[DFT (PBE)] Ag3RbO2 (P-3m1): mean atomic volume = 25.7 Å³ per atom
[PBE+D3] SbBPAs (R3m), fixed TlBPAs cell: electronic density of states at the Fermi level N(EF) = 0.431 states/eV per atom, Fermi velocity averaged over the Fermi surface = 5.610 10⁵ m/s
[TASK] Sn2CaSrO6 (Imm2): theoretical minimum direct energy gap = 3.636 eV
[GFN1-xTB (tight binding)] CuPt7 (Fm-3m): mean atomic volume = 16.8 Å³ per atom [measured: volume 14.77 Å³/atom (diffraction)]
[EAM (force field)] auricupride (Cu3Au): mean atomic volume = 13.0 Å³ per atom [measured: volume 13.08 Å³/atom (diffraction)]
[SCAN] Sn2La3Ca3 (Pmmm), biaxially strained by -3% in the (001) plane: DOS near EF (about ±0.2 eV) = 0.893 states/eV per atom
[rev-vdW-DF2] Ti2S3Se (P3m1), +0.75% biaxial strain in the (0001) plane: E_strain = 0.790 meV per atom, mean in-plane normal stress in the tension-positive convention = 1.074 GPa
[PW91] Al10AgCuNb2Ta2 (I4/mmm) (remark: doubtful: the average over energy may be far from the value at the Fermi level itself, and can even change the other way): DOS near EF (about ±0.4 eV) = 0.558 states/eV per atom
[PBE+D3] SiO2 (silicon(IV) oxide) (C2/c), biaxially strained by -0.75% in the (001) plane: conduction-band effective mass = 0.52 m0 [measured: SiO2 (amorphous): electron mass 0.5 m_e (film, tunnelling effective mass, thermally grown thin oxide, Fowler-Nordheim tunnelling)]
[DFT (PBE)] In3AsSb2 (Imm2) (remark: without LO-TO splitting): highest Γ-point phonon frequency = 197 cm-1
[DFT (r2SCAN)] L10-ordered iron platinum, biaxially strained by +1% in the (001) plane: net magnetization = 1.80 μ_B/atom [measured: unstrained FePt (P4/mmm): net moment 1.7 μB/atom]
[PET-OMat-S (machine-learned potential)] Mg3P2 (trimagnesium diphosphide) (Pn-3m): ΔHf = -0.49 eV per atom [measured: Mg3P2 (Ia-3): formation enthalpy -464.42 kJ/mol (298 K)]
[DFT (r2SCAN)] Zr2CSn MAX phase (P63/mmc), +1.6% uniaxial strain along [11-20], other dimensions held: DOS near EF (about ±0.2 eV) = 0.375 states/eV per atom, E_strain = 3.248 meV per atom, axial stress under uniaxial loading (tensile positive) = 3.680 GPa
[DFT (PBE)] GaInTeSe (P2/m), uniaxially strained by +1.6% along [001]: theoretical bandgap energy = 0.00 eV
[DFT (PBEsol)] GeZrO3 (Pm-3m): mean atomic volume = 13.6 Å³ per atom
[PET-OMAD-S (machine-learned potential)] Si2GeO6 (C222), biaxially strained by -1% in the (001) plane: mean atomic volume = 14.6 Å³ per atom
[PBE+D3(BJ)] BiNbSe4 (P2/m), +4.5% biaxial strain in the (100) plane: longest Nb–neighbour distance in the first coordination sphere = 2.658 angstrom, perpendicular strain ε⊥ along the (100) normal = -3.129 %
[PET-OMAD-S (machine-learned potential)] Al2CuAg (P2/m): polycrystalline shear modulus in the Voigt-Reuss-Hill approximation = 51.64 GPa, VRH-averaged elastic modulus E = 134.3 GPa, ν (Hill average) = 0.301, longitudinal sound speed in the polycrystalline material = 5.341 km s⁻¹, speed of sound (shear waves, polycrystal) = 2.852 km s⁻¹, θD^el = 386.9 K
[MACE-MPA-0 (machine-learned potential)] AuCu3-type ScIn3 (Pm-3m): polycrystalline shear modulus in the Voigt-Reuss-Hill approximation = 25.28 GPa, VRH-averaged elastic modulus E = 66.02 GPa, elastic stiffness coefficient c11 = 83.87 GPa, elastic stiffness coefficient c12 = 43.05 GPa, elastic stiffness coefficient c44 = 29.17 GPa, ν (Hill average) = 0.306
[DFT (PBE)] hexagonal-diamond Ge (P63/mmc): bulk modulus K = 60 GPa [measured: Ge (phase not stated): bulk modulus 76.8 GPa (73 K, cubic, from single-crystal elastic constants)]
[MACE-MPA-0 (machine-learned potential)] AlPtRhFe (Pmmm): ΔHf = -0.59 eV per atom
[DFT (PBEsol)] Sn2NiFe (P6/mmm), at p = 6 GPa: net magnetization = 0.39 μ_B/atom
[DFT (LDA)] NbSSe, sheet, +1.5% uniaxial strain in its plane, at right angles to a shortest lattice vector: theoretical bandgap energy = 0.00 eV
[DFT (PBE)] Ge5Si9 (R3m), uniaxially strained by -1.5% along [0001]: hole effective mass mh* harmonically averaged over directions = 0.171 m0, E_strain = 2.519 meV per atom, axial stress under uniaxial loading (tensile positive) = -2.461 GPa
[DFT (PBE)] hcp columbium: mean atomic volume = 18.6 Å³ per atom [measured: Nb (Im-3m): volume 18.56 Å³/atom (diffraction)]
[HSE06@PBE] AlInMgO4 (Imma), biaxially strained by -2.25% in the (001) plane: theoretical bandgap energy = 4.53 eV
[GFN1-xTB (tight binding)] ordered Sn0.25Si0.75C (P-43m): conduction-band effective mass = 0.52 m0
[SevenNet-0 (machine-learned potential)] Ni3Pd3Co2Ge8 (Pm): bulk modulus K = 130 GPa
[WC] trigonal elemental selenium (remark: doubtful: it relaxed to a cell whose proportions differ from the given one's by over 8%): hole effective mass mh* harmonically averaged over directions = 0.203 m0 [measured: hole mass 1.4 m_e (trigonal, density-of-states)]
[DFT (PBEsol)] Be2Mn (P63/mmc): lattice parameter a = 4.126 angstrom, c-axis lattice parameter = 6.719 angstrom, mass density = 4.892 g cm⁻³, mean nearest-neighbor separation = 2.151 angstrom, shortest Mn–neighbor distance in the first coordination shell = 2.390 angstrom, longest Mn–neighbour distance in the first coordination sphere = 2.544 angstrom [measured: a = 4.231, c = 6.909 Å (MgZn2 type), density 4.494 g/cm³ (X-ray density)]
[PET-MAD-S 1.6 (machine-learned potential)] AuYTl2Cl6 (Fm-3m): ΔHf = -1.49 eV per atom
[MACE-MPA-0 (machine-learned potential)] HfSnO4 (Cmmm), fixed SnGeO4 cell: softest optical mode frequency at q = 0 (negative if unstable) = -129.3 cm-1